Simulation summary

With HSE06, we obtain for F4 Na2 Zn1 [Pbam] a formation energy of -2.71 eV per atom.
Calculations on the (001) surface of Al3GeCN3 [Pm] with r²SCAN (remark: may be polar) yield a surface energy of 2.02 J/m².
Calculations on the (100) surface of In5Se8 [F-43m] with r²SCAN+rVV10 yield a work function of 6.06 eV.
With r²SCANh, we obtain for Bi3 Ga1 O6 [Cmc2₁] a volume of 15.4 Å³ per atom.
With r²SCAN, we obtain for SrGe3 [P63/mmc] a volume of 23.6 Å³ per atom.
Calculations on Se4 Sn3 Sr1 [R-3m] with r²SCAN+rVV10 yield a bulk modulus of 53 GPa.
Calculations on Mg1 O9 V3 [C2/c] with HSE06 yield a theoretical band gap of 1.12 eV.
Calculations on a neutral missing platinum atom in Pt2 S1 Se1 [P-4m2] with r²SCAN yield a change of the net moment by a vacancy of 0.00 μB.
With r²SCAN, against HSE06's band edges, we obtain for Mn on In's site in InAlP2 [P-4m2] a defect's donor level, below the conduction-band bottom of 2.08 eV, a defect's acceptor level, above the valence-band top of 0.69 eV and a defect's deepest level, from the nearer band edge of 0.69 eV.
With r²SCAN, we obtain for Si1 Ti3 [P4₂/n] an elongation of the equilibrium shape of 1, a flatness of the equilibrium shape of 1.01, a share of the equilibrium shape on its main form of face of 27 %, a mean surface energy of the equilibrium shape of 2.073 J/m², a formation energy of a 5 nm particle of -0.263 eV per atom and a sphericity of the equilibrium shape of 0.96.
Calculations on Se2 Sn1 [Fdd2] with HSE06 yield a theoretical band gap of 2.40 eV. When Se2 Sn1 (P-3m1) is measured, the band gap is 1.31 eV (indirect absorption edge at 5-300 K).
With r²SCAN, we obtain for a hexagonal NbSi₂(11-21) slab (remark: on (11−21), with the saddle 0.10 eV below the gas) a barrier to splitting gaseous NH3 in r2SCAN of 0.00 eV.
With r²SCAN+U, scaled to measurement, we obtain for double perovskite Sr₂CaTeO₆ an energy of Mn²⁺'s emission from r2SCAN+U of 2.24 eV.
With r²SCAN+rVV10, we obtain for Ge1 Sc1 Se1 [R-3m] a formation energy of -1.19 eV per atom.
With r²SCAN+rVV10, we obtain for Bi1 Pt1 Se1 [P2₁3] a magnetic moment of 0.00 μB per atom.
Calculations on N5 Zr8 [C2/m] with r²SCAN yield a density of 6.86 g/cm³, an energy above competing phases of 33 meV/atom, a cohesive energy of 6.87 eV/atom and a states at Fermi level of 0.45 per eV per atom.